Y2PdMn3Al4 (P-4m2) was studied in HSE06, where its mean density of states in a window of roughly ±0.2 eV centred on EF equals 0.356 states/eV per atom, its DOS spin polarization near EF equals 29.12 % and its largest local spin magnetic moment μ_spin equals 4.292 μB. Zr2N2Te (P-3m1) was studied in HSE06, where its mean density of states in a window of roughly ±0.2 eV centred on EF equals 0.072 states/eV per atom. Within HSE06, Ca3Ag2Sn (P4/mmm) is found to have a mean density of states in a window of roughly ±0.2 eV centred on EF of 0.406 states/eV per atom, a VRH Young's modulus of 52.50 GPa, a C13 of 29.57 GPa and a C44 of 27.44 GPa. Hf2V3Co (R-3m) (at 5 GPa) was studied in PBEsol, where its mean density of states in a window of roughly ±0.2 eV centred on EF equals 0.841 states/eV per atom. Within r2SCAN, NiPtBi3 (P21/m) (at 6 gigapascals) is found to have a mean density of states in a window of roughly ±0.2 eV centred on EF of 0.438 states/eV per atom. CsCd4Bi3 (P4/mmm) (+2.4% [110] uniaxial strain, lateral dimensions fixed) was studied in PBEsol, where its mean density of states in a window of roughly ±0.2 eV centred on EF equals 0.218 states/eV per atom, its strain-induced change in total energy equals 1.565 meV per atom and its σ (uniaxial, tension positive) equals 0.824 GPa. Cr3Al2B2 (Cmmm) (+2% biaxial strain in the (001) plane, other dimensions held) was studied in r2SCAN (remark: not the ground state), where its mean density of states in a window of roughly ±0.2 eV centred on EF equals 0.374 states/eV per atom, its DOS spin polarization near EF equals -58.00 %, its largest local spin magnetic moment μ_spin equals 2.707 μB, its strain-induced change in total energy equals 11.74 meV per atom and its average in-plane stress (tensile positive) equals 8.492 GPa. infinite-layer CaCuO2 (strained +1.8% in shear between [001] and [100]) was studied in WC, where its mean density of states in a window of roughly ±0.2 eV centred on EF equals 0.176 states/eV per atom, its mean Fermi speed equals 6.687 10⁵ m/s, its strain-induced change in total energy equals 0.464 meV per atom and its τ equals 0.704 GPa. CaTcF6 (R-3) ((0001)-plane biaxial strain: -3%) was studied in r2SCAN (remark: doubtful: the average over energy may be far from the value at the Fermi level itself, and can even change the other way), where its mean density of states in a window of roughly ±0.2 eV centred on EF equals 1.907 states/eV per atom. TiS (P-6m2) (at 4 GPa) was studied in LAK, where its mean density of states in a window of roughly ±0.2 eV centred on EF equals 0.146 states/eV per atom. Within r2SCAN+rVV10, SnGeTe3 (P-31m) ((0001)-plane biaxial strain: -3%) is found to have a mean density of states in a window of roughly ±0.2 eV centred on EF of 0.305 states/eV per atom, a strain-induced change in total energy of 14.47 meV per atom and an average in-plane stress (tensile positive) of -2.506 GPa. AgCu5P (P4/mmm) (+2.4% biaxial strain in the (100) plane) was studied in r2SCAN, where its mean density of states in a window of roughly ±0.2 eV centred on EF equals 0.334 states/eV per atom, its strain-induced change in total energy equals 6.360 meV per atom and its average in-plane stress (tensile positive) equals 3.355 GPa. Within HSE06, L10 FePt (P4/mmm) (at 8 gigapascals) is found to have a mean density of states in a window of roughly ±0.2 eV centred on EF of 0.346 states/eV per atom, a DOS spin polarization near EF of -42.37 % and a largest local spin magnetic moment μ_spin of 3.335 μB. In the lab, FePt (P4/mmm) shows an ordered moment of 2.8 μB (for Fe, by neutron diffraction, on a bulk sample). Within WC, TiIrRhGa (I-4m2) is found to have a mean density of states in a window of roughly ±0.2 eV centred on EF of 0.271 states/eV per atom and a mean Fermi speed of 6.541 10⁵ m/s. Within LDA, VFeCoAu (Pmmm) (remark: doubtful) is found to have a mean density of states in a window of roughly ±0.2 eV centred on EF of 0.799 states/eV per atom, a mean Fermi speed of 2.138 10⁵ m/s, a DOS spin polarization near EF of -79.12 % and a largest local spin magnetic moment μ_spin of 1.355 μB. Within PBEsol, Ta (Im-3m) is found to have a mean density of states in a window of roughly ±0.2 eV centred on EF of 1.331 states/eV per atom and a mean Fermi speed of 6.061 10⁵ m/s. Within r2SCAN, Ta7V (R-3m) is found to have a mean density of states in a window of roughly ±0.2 eV centred on EF of 1.378 states/eV per atom. Within r2SCAN, Ti6MoFe (I4/mmm) (+0.75% uniaxial strain along [001]) is found to have a mean density of states in a window of roughly ±0.2 eV centred on EF of 1.213 states/eV per atom, a strain-induced change in total energy of 0.210 meV per atom and a σ (uniaxial, tension positive) of 1.066 GPa. VTaSiC3 (P3m1) was studied in r2SCAN, where its mean density of states in a window of roughly ±0.2 eV centred on EF equals 0.433 states/eV per atom. Within LDA+U, LuGeSi (Cmcm) (lattice fixed to that of YGeSi) is found to have a mean density of states in a window of roughly ±0.2 eV centred on EF of 0.409 states/eV per atom. Nb5Ir (Cmmm) (at 8 gigapascals) was studied in PBEsol, where its mean density of states in a window of roughly ±0.2 eV centred on EF equals 0.572 states/eV per atom. NbV5C4 (P4/m) was studied in HSE06, where its mean density of states in a window of roughly ±0.2 eV centred on EF equals 0.346 states/eV per atom. Within r2SCAN-L, LiYbPb (P-6m2) is found to have a mean density of states in a window of roughly ±0.2 eV centred on EF of 0.356 states/eV per atom. Mo4Ru5Al (P4/mmm) was studied in PBEsol, where its mean density of states in a window of roughly ±0.2 eV centred on EF equals 0.952 states/eV per atom. Within PBEsol, YScAu2Cd2 (P4/mmm) ((110)-plane biaxial strain: -1.5%) is found to have a mean density of states in a window of roughly ±0.2 eV centred on EF of 0.450 states/eV per atom, a strain-induced change in total energy of 6.070 meV per atom and an average in-plane stress (tensile positive) of -3.190 GPa. Within rVV10, PdPtSi2 (Pmc21) is found to have a mean density of states in a window of roughly ±0.2 eV centred on EF of 0.267 states/eV per atom. TaRuFe2 (P4/mmm) was studied in PBEsol, where its mean density of states in a window of roughly ±0.2 eV centred on EF equals 1.110 states/eV per atom, its mean Fermi speed equals 3.495 10⁵ m/s, its DOS spin polarization near EF equals -28.88 %, its largest local spin magnetic moment μ_spin equals 1.250 μB, its magnetocrystalline anisotropy energy (positive for an easy axis) equals -0.163 meV per atom and its uniaxial magnetocrystalline anisotropy constant Ku (positive for easy axis) equals -2.037 MJ/m³. Within HSE06, Ba2MnSeO6 (P4/mmm) (remark: not the ground state) is found to have a mean density of states in a window of roughly ±0.2 eV centred on EF of 0.083 states/eV per atom, a DOS spin polarization near EF of 24.86 % and a largest local spin magnetic moment μ_spin of 3.556 μB. YCoIn5 (P4/mmm) (+2.4% uniaxial strain along [001], other dimensions held) was studied in BLYP, where its mean density of states in a window of roughly ±0.2 eV centred on EF equals 0.474 states/eV per atom, its strain-induced change in total energy equals 3.683 meV per atom and its σ (uniaxial, tension positive) equals 1.777 GPa. Within r2SCAN, Hf5Bi4 (I4/m) ((001)-plane biaxial strain: -0.8%) is found to have a mean density of states in a window of roughly ±0.2 eV centred on EF of 1.010 states/eV per atom, a strain-induced change in total energy of 1.139 meV per atom and an average in-plane stress (tensile positive) of -0.696 GPa. Within r2SCAN, Ca4Mn3Zn (Pmm2) is found to have a mean density of states in a window of roughly ±0.2 eV centred on EF of 0.816 states/eV per atom, a DOS spin polarization near EF of -24.15 % and a largest local spin magnetic moment μ_spin of 4.116 μB. Within LDA, MgTaRuCu (F-43m) is found to have a mean density of states in a window of roughly ±0.2 eV centred on EF of 0.655 states/eV per atom and a mean Fermi speed of 3.948 10⁵ m/s.